Calculated properties

At the PBE level, monoclinic AgInSn(010) surface (Cm) (6.4 Å thin film) shows a theoretical energy gap of 0.00 eV. Experimentally, bulk Si3N4 (amorphous) has a band gap of 5.0 eV (approximate value). According to PBE, beta-silicon nitride(0001) surface (7.3 Å thin film) has a theoretical energy gap of 1.86 eV. According to GFN1-xTB (tight binding), monoclinic GeSi₃ (C2/m) has a theoretical energy gap of 0.33 eV. Experiment gives WTe2 (1T' monolayer, Pmn21) a band gap of 0.06 eV (monolayer, film, ARPES). At the PBE level, 2H-tungsten telluride shows a theoretical energy gap of 0.82 eV.